First-principles data

formula & symmetry & method & volume [Å³/atom] & expt. \\
\hline
Co12 Cr2 La2 Si3 & #166 & r²SCAN & 13.0 & - \\
O47 Sb32 Se1 & #1 & r²SCANh & 17.7 & - \\
B12 Cu1 Li1 Si2 & #7 & r²SCAN & 8.8 & - \\
Ca2 I1 Li1 O6 & #148 & r²SCAN & 11.6 & - \\
Hg6 Mn4 Ni9 & #83 & r²SCAN & 14.6 & - \\
BaSc3GeN2 & I4/mmm & r²SCAN & 19.0 & - \\
B4 O12 Th3 & #220 & r²SCAN & 11.7 & - \\
Ge1 Si8 & #11 & r²SCAN+rVV10 & 20.8 & - \\
Al1 Fe6 Si1 & #225 & r²SCAN & 11.8 & - \\
Cs2UO4 & Cmmm & r²SCAN+rVV10 & 21.1 & - \\
Mg2 Zr1 & #164 & r²SCAN & 23.0 & - \\
Ba8 La1 O27 Ta6 Zn3 & #162 & r²SCAN & 13.7 & - \\
Ba1 Hf1 Sb2 & #166 & r²SCAN+rVV10 & 31.8 & - \\
Ni18 O20 Th1 & #129 & r²SCAN+U & 9.6 & - \\
Ag7 Au2 & #162 & r²SCAN & 17.3 & - \\
Rh1 S6 Sc3 & #43 & r²SCAN+rVV10 & 19.7 & - \\
Cu2FeS3 & Cc & r²SCAN & 17.8 & - \\
As3 In2 S6 Zr6 & #176 & r²SCAN & 23.1 & - \\
Mg2 Pt23 Ti3 & #47 & r²SCAN & 15.1 & - \\
Co2 Ir1 Pt2 & #166 & r²SCAN & 13.6 & - \\
chalcostibite-type copper antimony diselenide & - & r²SCAN+rVV10 & 23.6 & - \\
Mn5 O16 Sc3 Ti4 & #10 & r²SCAN & 11.6 & - \\
Mg5 O9 Zn4 & #12 & r²SCAN & 9.5 & - \\
B2 O6 Ru1 V1 & #148 & r²SCAN & 9.1 & - \\
TlPa2O6 & P-3m1 & r²SCAN+rVV10 & 14.3 & - \\
Bi2 Ca7 O6 Si1 & #63 & r²SCAN & 19.7 & - \\
Fe1 P1 Re1 & #62 & r²SCAN & 11.6 & - \\
O54 Pb18 Pt1 Ti12 Zr5 & #6 & r²SCAN & 13.4 & - \\
Ga1 Pt1 Sn1 & #216 & r²SCAN & 20.0 & - \\
Bi3Fe5O12 & Ia-3d & r²SCAN+U & 12.6 & - \\
Ca1 Hg1 P2 Sn2 & #164 & r²SCAN+rVV10 & 24.8 & - \\
perovskite calcium titanate & #62 & PBEsol & 11.0 & volume 11.18 Å³/atom (diffraction) \\